Relaxed structures from a DFT study of Zn on W's site in WO3 (P21/c)

They can include metastable forms and reference structures, such as a clean host or a free molecule. Learned potentials proposed many of the starting structures, and made any amorphous part.

A periodic cell (O120W39Zn, atomic moments summing to 1.7 μB), relaxed in r2SCAN with forces of up to 0.15 eV/Å left:
160
Lattice="5.0934 -10.3897 7.7434 -10.3788 -5.1948 -7.7494 5.4774 -10.3897 -7.7316" pbc="T T T"
Zn -3.409 -14.219 -13.248
O -1.073 -16.505 -11.56
O -6.239 -11.388 -11.551
O -3.795 -14.849 -11.489
O -2.571 -12.823 -10.019
O 0.013 -18.395 -9.922
O -2.595 -17.993 -9.945
W -3.738 -14.199 -9.865
W 1.522 -14.223 -9.937
O -5.272 -13.201 -9.878
O 0.015 -13.198 -9.897
O -2.235 -20.606 -9.499
O -7.518 -10.206 -9.483
O -2.243 -10.213 -9.458
W -1.068 -21.989 -9.407
W -1.078 -16.815 -9.392
O 0.449 -15.803 -9.406
W -6.347 -11.601 -9.414
W -1.06 -11.592 -9.412
O -4.837 -10.584 -9.391
O 0.462 -10.59 -9.359
O -4.872 -15.794 -9.277
O -2.232 -15.414 -9.341
O 1.531 -19.156 -7.775
O 1.527 -13.972 -7.778
O -3.735 -13.895 -7.801
O -3.764 -8.75 -7.796
O -1.175 -22.338 -7.69
O -1.138 -17.28 -7.697
O -6.46 -12.001 -7.703
O -1.189 -12.016 -7.713
O 4.073 -12.041 -7.685
O -6.438 -6.86 -7.701
O 5.231 -10.027 -6.468
O -0.059 -20.557 -6.054
W 1.479 -19.562 -6.065
O -2.704 -15.801 -6.096
O -0.152 -15.408 -6.145
O 5.189 -15.335 -6.052
W -3.836 -14.39 -6.116
W 1.326 -14.39 -6.077
O -5.343 -10.201 -6.088
O 0.013 -10.227 -6.067
W 1.443 -9.121 -6.06
W -3.927 -9.043 -6.066
O -7.962 -5.411 -6.112
O 2.637 -20.953 -6.004
O 2.557 -15.761 -5.996
O 2.702 -10.57 -6.005
O -2.636 -10.536 -5.994
O 5.631 -12.689 -5.67
O 0.397 -23.155 -5.616
O -4.926 -12.792 -5.596
O 0.333 -12.799 -5.614
O -4.933 -7.577 -5.619
O 0.367 -7.587 -5.612
W -6.635 -6.459 -5.559
O 3.2 -23.522 -5.464
W -1.083 -22.179 -5.526
O -2.328 -18.391 -5.507
O 2.964 -18.35 -5.532
O 0.357 -17.968 -5.534
W -1.181 -17.006 -5.521
W 4.115 -16.93 -5.525
O -2.335 -13.202 -5.539
W 3.977 -11.896 -5.506
W -6.426 -11.763 -5.54
W -1.26 -11.734 -5.541
O -7.615 -8.002 -5.51
O -2.309 -7.977 -5.536
O 2.993 -7.979 -5.542
W -1.195 -6.554 -5.539
O 2.938 -13.292 -5.369
O -3.915 -14.661 -3.99
O 1.378 -19.805 -3.905
O 1.272 -14.655 -3.91
O 6.614 -14.567 -3.913
O -3.91 -9.412 -3.923
O 1.386 -9.405 -3.924
O -3.92 -4.219 -3.915
O 4.197 -21.666 -3.788
O 4.093 -16.552 -3.806
O -1.245 -16.52 -3.827
O -6.427 -11.394 -3.818
O -1.225 -11.409 -3.812
O 4.126 -11.366 -3.831
O -1.178 -6.177 -3.826
W -3.932 -14.289 -2.298
O 2.49 -12.821 -2.255
W 1.346 -19.392 -2.199
W 6.635 -19.398 -2.201
O -0.193 -18.381 -2.178
O -2.797 -17.997 -2.221
O 2.507 -18.002 -2.201
O 7.824 -18.021 -2.198
W 1.331 -14.203 -2.213
W 6.619 -14.19 -2.197
W -3.938 -9.008 -2.216
W 1.358 -8.994 -2.214
O -0.181 -8.008 -2.155
O -2.772 -7.617 -2.201
O 2.51 -7.601 -2.224
W 1.346 -3.825 -2.213
O -2.782 -2.422 -2.207
O 5.117 -18.389 -2.144
O -0.2 -13.208 -2.136
O 5.092 -13.193 -2.135
O -2.811 -12.883 -2.093
O -0.19 -2.827 -2.141
O -5.421 -13.256 -2.039
O 8.15 -20.617 -1.71
W 4.021 -16.793 -1.663
O 5.537 -15.784 -1.661
O 2.836 -15.415 -1.714
W -1.252 -11.607 -1.65
O -5.024 -10.601 -1.676
O 0.247 -10.59 -1.686
O -2.446 -10.237 -1.714
O 2.839 -10.221 -1.726
W -1.259 -6.414 -1.659
O 0.264 -5.412 -1.669
O -2.422 -5.018 -1.725
W -1.273 -16.821 -1.65
O -5.026 -15.807 -1.644
O 0.212 -15.787 -1.643
O -2.497 -15.414 -1.607
W 4.019 -11.604 -1.639
O 1.354 -13.966 -0.051
O 6.648 -13.981 -0.051
O 1.39 -8.736 -0.066
O 1.358 -3.589 -0.053
O 6.665 -19.161 -0.033
O 3.932 -17.202 0.044
O -1.296 -11.968 0.065
O 3.861 -12.044 0.054
O -1.355 -6.795 0.051
O 9.815 -19.706 0.407
O 5.014 -10.178 1.621
O -0.248 -10.095 1.623
W 1.289 -9.135 1.644
O 2.429 -15.763 1.729
O 7.704 -15.767 1.738
O -0.242 -15.36 1.671
O 5.016 -15.38 1.657
W 6.547 -14.4 1.659
W 1.243 -14.34 1.662
O 2.421 -10.556 1.722
O 2.403 -5.368 1.737
W 1.259 -3.955 1.663
O 5.478 -12.754 2.132
O 0.169 -7.538 2.146
O 2.823 -13.2 2.232
O 0.314 -12.692 2.151
W 3.94 -11.788 2.209
W -1.258 -11.712 2.233
O 2.776 -7.956 2.224
O 6.436 -14.604 3.819
O 1.178 -9.406 3.824
O 3.93 -11.37 3.926
W 3.804 -11.649 6.07

A periodic cell (O48W15Zn, charge -2), relaxed in r2SCAN with forces of up to 0.49 eV/Å left:
64
Lattice="0 -10.3897 0 10.5708 0 0.0118 5.0934 -5.1948 7.7434" pbc="T T T"
O 4.068 -6.816 0.013
O 4.059 -1.649 0.016
O 9.319 -6.743 0.087
O 10.545 -9.324 0.556
O 7.713 -10.576 1.628
O 10.264 -10.277 1.587
O 2.417 -5.412 1.631
O 7.681 -5.285 1.643
O 5.019 -4.915 1.627
W 6.519 -3.864 1.592
O 2.516 -10.664 1.653
W 6.606 -9.155 1.66
W 1.317 -3.97 1.654
O 5.077 -10.142 1.773
O 10.313 -4.923 1.755
Zn 1.388 -9.017 1.929
O 2.945 -7.953 2.131
O 8.111 -2.762 2.104
W 9.286 -11.76 2.177
W 3.848 -11.685 2.208
O 8.101 -7.963 2.16
O 5.57 -7.507 2.199
W 4.012 -6.558 2.182
O 2.846 -2.869 2.168
O 10.812 -2.399 2.232
O 5.513 -2.348 2.15
W 9.235 -6.507 2.268
O 10.727 -7.408 2.444
O 6.6 -9.411 3.829
O 6.547 -4.208 3.788
O 9.148 -11.368 3.917
O 11.82 -9.55 3.903
O 3.902 -6.117 3.903
O 11.875 -4.243 3.854
O 3.855 -11.397 3.968
O 8.983 -6.048 3.979
O 10.229 -13.202 5.499
W 6.456 -9.013 5.535
W 11.726 -8.982 5.539
O 4.911 -8.057 5.481
O 10.192 -7.971 5.469
O 12.901 -7.589 5.486
W 6.46 -3.886 5.482
O 12.916 -12.799 5.612
O 7.584 -7.584 5.603
W 11.755 -3.81 5.551
O 4.964 -13.27 5.706
O 7.587 -12.856 5.689
W 9.149 -11.604 6.044
O 5.397 -10.621 6.017
W 14.419 -6.428 6.025
O 5.42 -5.486 5.951
O 10.635 -5.383 6.023
W 14.418 -11.586 6.108
O 10.652 -10.587 6.055
O 7.976 -10.219 6.065
O 13.273 -10.187 6.115
W 9.118 -6.399 6.067
O 13.269 -5.028 6.09
O 7.914 -4.99 6.234
O 11.657 -8.672 7.609
O 11.667 -13.957 7.675
O 6.387 -8.774 7.671
O 14.409 -6.883 7.725

A periodic cell (O120W39Zn, charge -4), relaxed in r2SCAN with forces of up to 0.12 eV/Å left:
160
Lattice="5.0934 -10.3897 7.7434 -10.3788 -5.1948 -7.7494 5.4774 -10.3897 -7.7316" pbc="T T T"
Zn -3.628 -14.273 -13.766
O -1.071 -16.56 -11.529
O -3.689 -14.681 -11.454
O -6.359 -11.347 -11.531
O 0.002 -18.405 -9.914
O -2.604 -17.978 -9.914
W 1.529 -14.183 -9.923
O -5.303 -13.194 -9.853
O -0.006 -13.203 -9.886
O -2.599 -12.764 -9.856
W -3.751 -14.186 -9.803
W -1.071 -21.985 -9.411
O -2.236 -20.574 -9.398
W -1.066 -16.782 -9.399
O 0.474 -15.81 -9.433
W -6.355 -11.598 -9.396
W -1.081 -11.586 -9.394
O -4.827 -10.599 -9.409
O 0.469 -10.601 -9.404
O -7.517 -10.182 -9.404
O -2.213 -10.17 -9.424
O -4.838 -15.807 -9.299
O -2.202 -15.381 -9.313
O 1.512 -19.164 -7.774
O 1.509 -13.964 -7.79
O -3.782 -8.752 -7.802
O -1.111 -22.412 -7.705
O -1.084 -17.234 -7.695
O -6.431 -11.997 -7.683
O -1.14 -11.967 -7.679
O 4.162 -12.007 -7.693
O -6.408 -6.825 -7.709
O -3.783 -13.957 -7.633
W 1.439 -19.574 -6.061
O -5.373 -10.173 -6.072
O -0.092 -10.13 -6.051
W 1.451 -9.177 -6.062
W -3.92 -9.065 -6.067
O -7.97 -5.509 -6.054
O 2.593 -20.988 -6.019
O -0.101 -20.541 -6.044
O -2.675 -15.802 -6.015
O 2.583 -15.777 -6.016
O -0.073 -15.377 -6.007
O 5.19 -15.369 -6.023
W 1.523 -14.236 -6.045
O 2.544 -10.62 -6.01
O -2.681 -10.532 -5.992
O 5.098 -10.176 -6.018
O -5.346 -5 -6.025
W -3.851 -14.421 -5.879
O -2.305 -18.354 -5.579
O 2.95 -13.177 -5.594
O 0.326 -12.752 -5.599
O -2.302 -7.947 -5.56
O -4.91 -7.581 -5.603
O 0.374 -7.559 -5.556
O 3.076 -23.6 -5.486
O 0.364 -23.076 -5.493
W -1.135 -22.184 -5.501
O 2.973 -18.388 -5.539
O 0.395 -17.98 -5.543
W -1.091 -16.9 -5.54
W 4.082 -16.942 -5.52
O -2.322 -13.14 -5.495
O 5.661 -12.789 -5.532
O -4.957 -12.749 -5.504
W -6.461 -11.762 -5.522
W -1.238 -11.708 -5.522
W 4.238 -11.619 -5.527
O -7.568 -8.083 -5.522
O 2.969 -8 -5.548
W -6.624 -6.501 -5.545
W -1.144 -6.544 -5.521
O 1.405 -19.811 -3.897
O -3.882 -14.593 -3.921
O 1.394 -14.584 -3.901
O 6.682 -14.624 -3.883
O -3.887 -9.395 -3.909
O 1.39 -9.397 -3.894
O -3.893 -4.201 -3.904
O 4.099 -21.741 -3.79
O -1.182 -16.585 -3.81
O 4.058 -16.563 -3.796
O 4.091 -11.365 -3.77
O -6.557 -11.279 -3.826
O -1.167 -11.297 -3.805
O -1.204 -6.163 -3.798
O -5.528 -13.155 -2.295
O -2.764 -12.713 -2.293
W 1.339 -19.384 -2.189
W 6.631 -19.395 -2.178
O -0.194 -18.413 -2.182
O -2.798 -17.979 -2.171
O 2.487 -17.972 -2.173
O 7.756 -17.966 -2.165
W 1.338 -14.19 -2.189
W 6.633 -14.191 -2.178
O -0.194 -13.201 -2.158
O 5.091 -13.208 -2.155
O 2.482 -12.79 -2.17
W -3.945 -8.993 -2.201
W 1.341 -8.997 -2.182
O -0.201 -8.01 -2.16
O -2.799 -7.579 -2.18
O 2.479 -7.582 -2.164
W 1.353 -3.803 -2.187
O -0.201 -2.832 -2.177
O -2.805 -2.397 -2.179
O 5.087 -18.404 -2.139
W -3.953 -14.083 -2.033
O -5.026 -15.813 -1.752
O 8.155 -20.579 -1.688
W -1.26 -16.774 -1.672
W 4.024 -16.79 -1.653
O 0.297 -15.816 -1.68
O 5.555 -15.804 -1.67
O -2.375 -15.382 -1.747
O 2.88 -15.381 -1.686
W -1.268 -11.584 -1.674
O -5.016 -10.596 -1.691
O 0.28 -10.596 -1.659
O -2.403 -10.163 -1.682
O 2.867 -10.19 -1.681
W -1.265 -6.397 -1.662
O 0.27 -5.413 -1.671
O -2.408 -4.988 -1.696
W 4.025 -11.595 -1.647
O -3.968 -13.927 -0.266
O 6.616 -19.158 -0.035
O 1.307 -13.984 -0.045
O 6.581 -13.939 -0.043
O -1.349 -12.005 0.034
O 1.325 -8.739 -0.042
O -1.339 -6.797 0.05
O 1.294 -3.558 -0.036
O 3.961 -17.181 0.061
O 3.91 -12.04 0.058
O 2.425 -15.752 1.719
O 7.686 -15.766 1.662
O 5.034 -15.346 1.733
W 1.236 -14.363 1.677
W 6.598 -14.338 1.677
O 2.385 -10.568 1.713
O 4.973 -10.191 1.717
O -0.277 -10.145 1.665
W 1.229 -9.16 1.671
O 2.37 -5.407 1.666
W 1.251 -3.977 1.678
O 2.777 -13.194 2.201
O 5.447 -12.76 2.2
O 0.228 -12.738 2.154
W -1.374 -11.809 2.227
W 3.917 -11.778 2.215
O 2.763 -7.968 2.223
O 0.152 -7.557 2.172
O 6.517 -14.601 3.848
O 1.189 -9.396 3.838
O 3.837 -11.381 3.928
W 3.852 -11.593 6.07

A periodic cell (O120W39Zn, charge -2), relaxed in r2SCAN with forces of up to 0.15 eV/Å left:
160
Lattice="5.0934 -10.3897 7.7434 -10.3788 -5.1948 -7.7494 5.4774 -10.3897 -7.7316" pbc="T T T"
Zn -3.596 -14.218 -13.663
O -4.989 -15.103 -12.571
O -1.011 -16.564 -11.559
O -3.991 -15.105 -11.464
O -6.302 -11.251 -11.54
O -2.599 -18.003 -9.954
O -5.313 -13.197 -9.966
O -2.602 -12.836 -9.99
O 0.024 -18.396 -9.911
W 1.558 -14.183 -9.902
O 0.025 -13.193 -9.902
W -3.803 -14.167 -9.641
O -2.25 -15.425 -9.51
O -2.24 -10.211 -9.481
W -1.068 -21.979 -9.425
O -2.237 -20.587 -9.441
W -1.06 -16.787 -9.448
O 0.457 -15.778 -9.409
W -6.351 -11.57 -9.441
W -1.073 -11.601 -9.442
O -4.82 -10.589 -9.41
O 0.456 -10.592 -9.397
O -7.52 -10.169 -9.421
O -4.905 -15.855 -9.167
O 1.576 -19.135 -7.802
O -3.798 -13.964 -7.837
O 1.54 -13.965 -7.779
O -3.733 -8.743 -7.827
O -1.117 -22.384 -7.719
O -1.153 -17.194 -7.731
O -6.44 -12.011 -7.737
O -1.155 -11.993 -7.73
O -6.448 -6.82 -7.728
O 4.329 -11.781 -7.606
O -0.085 -20.463 -6.111
W 1.473 -19.522 -6.09
O -2.659 -15.747 -6.088
O -0.056 -15.359 -6.09
W 1.41 -14.296 -6.051
O -5.316 -10.189 -6.13
O 0.135 -10.238 -6.065
W -3.918 -9.036 -6.098
O -7.975 -5.477 -6.057
O 2.607 -20.954 -6.018
O 2.638 -15.7 -5.965
O 5.221 -15.329 -6.048
O -2.567 -10.482 -6.019
W 1.528 -9.088 -6.046
O -5.347 -4.988 -6.034
O 2.924 -10.387 -5.945
W -3.874 -14.424 -5.749
O -4.89 -7.567 -5.66
O 0.389 -17.927 -5.605
W -1.16 -16.951 -5.569
O -2.3 -13.139 -5.593
O 3.021 -13.086 -5.578
O -4.925 -12.75 -5.642
O 0.38 -12.764 -5.608
W -6.464 -11.751 -5.574
W -1.228 -11.696 -5.562
O 0.383 -7.59 -5.604
W -6.626 -6.476 -5.569
O 0.413 -22.964 -5.538
W -1.09 -22.084 -5.51
O -2.317 -18.338 -5.537
O 2.978 -18.331 -5.523
W 4.119 -16.907 -5.51
O 5.719 -12.685 -5.526
O -7.546 -8.064 -5.506
O -2.296 -7.96 -5.517
O 2.985 -7.868 -5.508
W -1.173 -6.553 -5.528
O 3.084 -23.578 -5.424
W 4.156 -11.716 -5.347
O -3.874 -14.586 -3.977
O 1.376 -19.786 -3.934
O -1.19 -16.54 -3.858
O 1.388 -14.557 -3.909
O 6.622 -14.605 -3.888
O -6.478 -11.314 -3.868
O -3.902 -9.405 -3.945
O 1.436 -9.407 -3.891
O -3.887 -4.187 -3.884
O 4.137 -21.707 -3.809
O 4.124 -16.544 -3.788
O -1.171 -11.36 -3.832
O -1.139 -6.169 -3.812
O 3.968 -11.586 -3.613
O -5.504 -13.184 -2.264
W 1.349 -19.379 -2.222
W 6.641 -19.393 -2.19
O -0.194 -18.403 -2.191
O -2.801 -17.982 -2.228
O 2.51 -17.989 -2.219
O 7.781 -17.977 -2.206
W 1.314 -14.217 -2.18
W 6.621 -14.189 -2.177
O -2.791 -12.756 -2.244
W -3.924 -9.003 -2.236
W 1.385 -9 -2.181
O -2.763 -7.602 -2.229
O 2.498 -7.575 -2.208
W 1.337 -3.808 -2.192
O 5.106 -18.403 -2.118
O -0.228 -13.235 -2.135
O 5.067 -13.24 -2.055
O 2.423 -12.817 -2.069
O -0.17 -8.021 -2.142
O -0.201 -2.818 -2.11
O -2.757 -2.394 -2.094
W -3.958 -14.097 -1.881
O -4.985 -15.806 -1.829
O -2.403 -15.383 -1.751
O 8.166 -20.573 -1.684
W -1.28 -16.799 -1.691
O 0.27 -15.832 -1.685
O 2.863 -15.409 -1.701
W -1.251 -11.597 -1.675
O -5.016 -10.588 -1.703
O 0.267 -10.605 -1.665
O -2.414 -10.193 -1.726
W -1.245 -6.422 -1.655
O -2.405 -5.021 -1.714
W 4.032 -16.793 -1.643
O 5.558 -15.808 -1.621
O 2.846 -10.209 -1.628
O 0.277 -5.409 -1.646
W 3.995 -11.639 -1.533
O -4.035 -13.934 -0.149
O 6.707 -19.143 -0.025
O 1.318 -14.02 -0.021
O 6.615 -13.907 -0.035
O -1.367 -12 0.038
O 1.355 -8.734 -0.043
O 1.336 -3.519 -0.029
O 3.927 -17.204 0.065
O -1.349 -6.801 0.056
O 3.835 -12.109 0.161
O -0.265 -10.134 1.638
O 7.702 -15.698 1.673
O 5.019 -15.363 1.663
W 1.232 -14.353 1.7
W 6.532 -14.345 1.666
O 2.405 -10.553 1.74
O 5.003 -10.196 1.678
W 1.236 -9.151 1.666
O 2.408 -5.369 1.675
W 1.269 -3.926 1.68
O 2.431 -15.765 1.764
O 0.231 -12.731 2.134
O 5.454 -12.752 2.22
W -1.369 -11.783 2.214
W 3.897 -11.789 2.247
O 2.783 -7.96 2.217
O 0.178 -7.535 2.155
O 2.773 -13.203 2.281
O 6.455 -14.607 3.843
O 1.174 -9.394 3.829
O 3.852 -11.362 3.951
W 3.872 -11.57 6.123

A periodic cell (O120W39Zn, charge -3, atomic moments summing to 1 μB), relaxed in r2SCAN:
160
Lattice="5.0934 -10.3897 7.7434 -10.3788 -5.1948 -7.7494 5.4774 -10.3897 -7.7316" pbc="T T T"
Zn -3.599 -14.202 -13.638
O -5.01 -15.107 -12.581
O -1.027 -16.556 -11.567
O -3.999 -15.099 -11.486
O -6.323 -11.234 -11.544
O -2.584 -18.015 -9.951
O -5.277 -13.169 -9.971
O -2.585 -12.839 -9.981
O 0.062 -18.359 -9.913
W 1.581 -14.238 -9.897
O 0.064 -13.158 -9.907
W -3.787 -14.215 -9.629
W -1.071 -16.837 -9.457
O -2.268 -15.432 -9.526
O -2.246 -10.222 -9.482
W -1.089 -22.043 -9.426
O -2.244 -20.592 -9.427
O 0.417 -15.745 -9.423
W -1.081 -11.662 -9.45
W -6.358 -11.622 -9.443
O -4.847 -10.566 -9.418
O -7.532 -10.186 -9.414
O 1.579 -19.134 -7.795
O -3.798 -13.973 -7.834
O 1.527 -13.967 -7.775
O -3.724 -8.738 -7.816
O -1.105 -22.4 -7.71
O -1.154 -17.195 -7.731
O -6.43 -12.022 -7.729
O -1.142 -12.006 -7.728
O -6.448 -6.827 -7.716
O 4.34 -11.787 -7.602
O -0.088 -20.461 -6.112
W 1.474 -19.52 -6.086
O -2.665 -15.752 -6.086
O -0.06 -15.36 -6.084
O -5.313 -10.185 -6.127
O 0.135 -10.237 -6.066
W -3.918 -9.026 -6.091
O -7.989 -5.474 -6.062
O 2.604 -20.958 -6.022
O 2.638 -15.707 -5.973
O 5.224 -15.332 -6.048
W 1.407 -14.292 -6.049
O -2.567 -10.49 -6.026
O 2.919 -10.391 -5.953
W 1.526 -9.08 -6.041
O -5.351 -4.982 -6.031
W -3.874 -14.419 -5.737
O -4.891 -7.56 -5.653
O 0.387 -17.926 -5.602
W -1.163 -16.948 -5.567
O -2.293 -13.145 -5.599
O 3.024 -13.094 -5.595
O 0.386 -12.766 -5.602
O -4.92 -12.747 -5.635
W -6.463 -11.745 -5.574
W -1.231 -11.69 -5.567
O 0.384 -7.585 -5.597
W -6.635 -6.466 -5.575
O 0.417 -22.953 -5.502
W -1.092 -22.076 -5.506
O -2.315 -18.343 -5.54
O 2.978 -18.336 -5.516
W 4.115 -16.904 -5.51
O 5.721 -12.689 -5.513
O -7.544 -8.063 -5.507
O -2.292 -7.965 -5.512
O 2.989 -7.87 -5.506
W -1.177 -6.546 -5.529
O 3.096 -23.58 -5.421
W 4.151 -11.715 -5.354
O -3.867 -14.582 -3.974
O 1.378 -19.796 -3.937
O -1.199 -16.544 -3.859
O 1.399 -14.568 -3.912
O 6.636 -14.625 -3.887
O -6.486 -11.31 -3.871
O -3.897 -9.417 -3.949
O 1.445 -9.417 -3.896
O -3.874 -4.19 -3.888
O 4.135 -21.696 -3.817
O 4.117 -16.537 -3.793
O -1.177 -11.359 -3.838
O -1.15 -6.164 -3.816
O 3.946 -11.594 -3.625
O -5.456 -13.152 -2.25
W 6.65 -19.455 -2.182
W 1.37 -19.431 -2.215
O -0.155 -18.379 -2.177
O -2.784 -17.999 -2.214
O 2.53 -18.003 -2.214
O 7.798 -17.983 -2.191
W 1.335 -14.266 -2.177
W 6.643 -14.243 -2.171
O -2.773 -12.766 -2.229
W -3.922 -9.067 -2.23
W 1.404 -9.053 -2.176
O -2.749 -7.615 -2.215
O 2.517 -7.592 -2.202
W 1.344 -3.87 -2.186
O 5.145 -18.37 -2.117
O -0.192 -13.209 -2.133
O 5.101 -13.215 -2.059
O 2.436 -12.832 -2.053
O -0.131 -7.992 -2.136
O -0.164 -2.785 -2.113
O -2.743 -2.4 -2.066
O -5.02 -15.769 -1.834
W -3.932 -14.149 -1.846
O 5.525 -20.952 -1.663
O 8.159 -20.574 -1.684
W -1.292 -16.857 -1.691
O 0.234 -15.806 -1.694
O -2.412 -15.393 -1.748
O 2.852 -15.423 -1.701
W -1.255 -11.645 -1.678
O -5.048 -10.56 -1.713
O 0.243 -10.582 -1.678
O -2.42 -10.202 -1.732
W -1.265 -6.487 -1.661
O 0.238 -5.381 -1.657
O -2.419 -5.029 -1.713
W 4.027 -16.844 -1.646
O 5.529 -15.781 -1.622
O 2.838 -10.227 -1.633
W 3.998 -11.695 -1.539
O 5.436 -10.63 -1.439
O -4.028 -13.934 -0.121
O 6.708 -19.137 -0.018
O 1.316 -14.022 -0.017
O 6.611 -13.895 -0.028
O -1.359 -12.003 0.045
O 1.361 -8.731 -0.039
O 1.333 -3.515 -0.023
O 3.93 -17.218 0.07
O -1.349 -6.817 0.06
O 3.859 -12.117 0.167
O -0.264 -10.129 1.636
O 7.697 -15.701 1.661
O 5.014 -15.358 1.662
W 1.23 -14.346 1.703
W 6.532 -14.342 1.669
O 2.404 -10.557 1.734
O 5 -10.192 1.687
W 1.239 -9.147 1.668
O 2.412 -5.368 1.667
W 1.269 -3.922 1.683
O 2.426 -15.769 1.76
O 0.239 -12.726 2.138
O 5.457 -12.748 2.238
W -1.367 -11.777 2.212
W 3.898 -11.786 2.25
O 2.788 -7.96 2.218
O 0.178 -7.536 2.161
O 2.781 -13.209 2.275
O 6.463 -14.624 3.84
O 1.184 -9.402 3.827
O 3.836 -11.361 3.952
W 3.864 -11.619 6.122

A periodic cell (O120W39Zn, charge -1, atomic moments summing to 0.8 μB), relaxed in r2SCAN with forces of up to 0.12 eV/Å left:
160
Lattice="5.0934 -10.3897 7.7434 -10.3788 -5.1948 -7.7494 5.4774 -10.3897 -7.7316" pbc="T T T"
Zn -3.537 -14.302 -13.329
O -1.086 -16.502 -11.548
O -3.72 -14.843 -11.479
O -6.3 -11.357 -11.537
O -2.573 -12.813 -9.974
O 0.012 -18.395 -9.927
O -2.588 -17.99 -9.924
W -3.745 -14.197 -9.862
W 1.53 -14.212 -9.936
O -5.272 -13.197 -9.917
O 0.021 -13.197 -9.899
O -2.23 -20.605 -9.454
W -1.068 -21.996 -9.388
W -1.073 -16.798 -9.388
O 0.463 -15.802 -9.418
W -6.348 -11.594 -9.413
W -1.072 -11.592 -9.415
O -4.826 -10.587 -9.41
O 0.461 -10.594 -9.394
O -7.514 -10.197 -9.433
O -2.231 -10.198 -9.448
O -4.857 -15.788 -9.275
O -2.22 -15.402 -9.309
O 1.51 -19.149 -7.772
O 1.519 -13.963 -7.786
O -3.763 -13.883 -7.789
O -3.78 -8.756 -7.796
O -1.147 -22.355 -7.675
O -1.104 -17.262 -7.69
O 4.106 -12.06 -7.675
O -6.415 -12.017 -7.703
O -1.171 -12 -7.708
O -6.402 -6.871 -7.702
O 5.17 -10.149 -6.221
W 1.466 -19.564 -6.061
O -2.688 -15.786 -6.108
O -0.11 -15.389 -6.096
W -3.825 -14.378 -6.103
W 1.373 -14.342 -6.072
O -5.345 -10.205 -6.069
W 1.472 -9.164 -6.063
W -3.925 -9.053 -6.064
O -7.938 -5.452 -6.132
O -5.327 -4.992 -6.062
O 2.625 -20.95 -6.022
O -0.074 -20.544 -6.038
O 2.591 -15.729 -5.997
O 5.213 -15.346 -6.032
O 2.632 -10.582 -6.013
O -2.658 -10.55 -5.995
O -0.036 -10.19 -6.029
O -2.323 -13.197 -5.551
O -4.913 -12.794 -5.555
O 0.333 -12.776 -5.609
O 5.662 -12.739 -5.582
O -2.302 -7.982 -5.551
O -4.918 -7.584 -5.601
O 0.37 -7.575 -5.583
O 3.107 -23.553 -5.542
O 0.378 -23.118 -5.537
W -1.105 -22.177 -5.508
O -2.325 -18.366 -5.525
O 2.959 -18.338 -5.538
O 0.362 -17.962 -5.516
W -1.164 -16.981 -5.52
W 4.114 -16.926 -5.519
O 2.942 -13.194 -5.467
W -6.426 -11.78 -5.529
W 4.084 -11.824 -5.502
W -1.252 -11.716 -5.536
O -7.584 -8.036 -5.506
O 2.969 -7.971 -5.54
W -1.161 -6.576 -5.526
W -6.62 -6.47 -5.549
O -3.869 -14.657 -3.968
O 1.399 -19.799 -3.903
O 1.328 -14.616 -3.906
O 6.66 -14.599 -3.893
O -3.892 -9.41 -3.912
O 1.4 -9.398 -3.907
O -3.9 -4.22 -3.914
O 4.126 -21.727 -3.796
O -1.252 -16.511 -3.821
O 4.085 -16.549 -3.799
O -6.459 -11.39 -3.812
O -1.248 -11.411 -3.8
O 4.13 -11.327 -3.81
O -1.194 -6.181 -3.812
W -3.942 -14.287 -2.275
W 1.344 -19.385 -2.197
W 6.625 -19.395 -2.189
O -0.187 -18.378 -2.194
O 5.111 -18.384 -2.15
O -2.787 -17.991 -2.202
O 2.504 -17.99 -2.182
O 7.817 -18.018 -2.168
W 1.338 -14.191 -2.203
W 6.627 -14.19 -2.184
O 5.102 -13.185 -2.157
O 2.497 -12.803 -2.225
W -3.944 -9.005 -2.206
W 1.354 -8.995 -2.198
O -0.182 -8.006 -2.153
O -2.774 -7.614 -2.178
O 2.506 -7.598 -2.189
W 1.346 -3.814 -2.2
O -2.768 -2.421 -2.196
O -5.43 -13.251 -2.083
O -0.198 -13.207 -2.144
O -0.18 -2.815 -2.149
O -2.815 -12.881 -2.047
O 8.142 -20.621 -1.705
W 4.021 -16.787 -1.655
O -5 -15.817 -1.664
O 0.231 -15.786 -1.659
O 5.541 -15.781 -1.658
O 2.847 -15.401 -1.697
W -1.259 -11.607 -1.651
O -5.021 -10.606 -1.678
O 0.251 -10.598 -1.697
O -2.441 -10.23 -1.693
O 2.849 -10.212 -1.695
W -1.259 -6.408 -1.657
O 0.27 -5.408 -1.671
O -2.415 -5.011 -1.707
W -1.269 -16.809 -1.646
O -2.477 -15.407 -1.582
W 4.024 -11.597 -1.631
O 1.351 -8.753 -0.052
O 6.629 -19.17 -0.036
O 1.345 -13.961 -0.046
O 6.616 -13.957 -0.046
O 1.348 -3.572 -0.037
O 3.95 -17.195 0.052
O -1.28 -11.967 0.067
O 3.89 -12.045 0.062
O -1.339 -6.789 0.056
O 9.919 -19.858 0.442
O 2.435 -15.761 1.717
O 7.695 -15.749 1.71
O 5.013 -15.365 1.686
W 1.256 -14.363 1.668
W 6.544 -14.381 1.666
O 2.42 -10.556 1.723
O 5.024 -10.174 1.653
O -0.256 -10.127 1.664
W 1.26 -9.152 1.661
O 2.416 -5.396 1.707
W 1.288 -3.974 1.674
O 2.806 -13.184 2.234
O 0.264 -12.731 2.171
O 5.471 -12.749 2.166
W -1.311 -11.775 2.221
W 3.934 -11.776 2.225
O 2.782 -7.969 2.213
O 0.166 -7.547 2.162
O 6.469 -14.6 3.833
O 1.188 -9.393 3.831
O 3.917 -11.357 3.937
W 3.807 -11.627 6.099
